CmPN2 in C2/c by DFT (r2SCAN) → computed band gap with spin-orbit coupling 1.09 eV
cubic Bi4Ca12N3S in Im-3m by r²SCAN+rVV10 → computed band gap with spin-orbit coupling 0.00 eV
orthorhombic Zn5AuRh6 in Immm by DFT (r2SCAN) → computed band gap with spin-orbit coupling 0.00 eV
monoclinic gold monosulfide in C2/c by hybrid DFT (HSE06) → computed band gap with spin-orbit coupling 0.00 eV
monoclinic bismuth iron molybdate in C2/c by hybrid DFT (HSE06) → computed band gap with spin-orbit coupling 3.43 eV
Sr2RhIr3As4 in P-4m2 by DFT (r2SCAN) → computed band gap with spin-orbit coupling 0.00 eV
orthorhombic OsHoB4 in Pbam by DFT (r2SCAN) (remark: 4f levels left out) → computed band gap with spin-orbit coupling 0.00 eV
Hf3Ge in I-4 by DFT (r2SCAN) → computed band gap with spin-orbit coupling 0.00 eV; vs experiment: Hf3Ge (P42/n): band gap = 0 eV (metallic, no gap)
cubic ordered V2W0.5Mo0.5 in F-43m by DFT (r2SCAN) → computed band gap with spin-orbit coupling 0.00 eV
trigonal Ga2Zn2Au4Sc3 in P-3m1 by DFT (r2SCAN) → computed band gap with spin-orbit coupling 0.00 eV
tetragonal SnPt6Pd2 in P42/mnm by DFT (r2SCAN) → computed band gap with spin-orbit coupling 0.00 eV
rhombohedral RhCoTe6 in R-3 by hybrid DFT (HSE06) → computed band gap with spin-orbit coupling 0.00 eV
orthorhombic W2V in Fmmm by DFT (r2SCAN) → computed band gap with spin-orbit coupling 0.00 eV
cubic ZnAuPdZr in F-43m by DFT (r2SCAN) → computed band gap with spin-orbit coupling 0.00 eV
tetragonal ordered W0.8Mo0.2Cr in P4/mmm by DFT (r2SCAN) → computed band gap with spin-orbit coupling 0.00 eV
hexagonal ordered Hf0.5Ti0.5N in P63/mmc by hybrid DFT (HSE06) → computed band gap with spin-orbit coupling 0.00 eV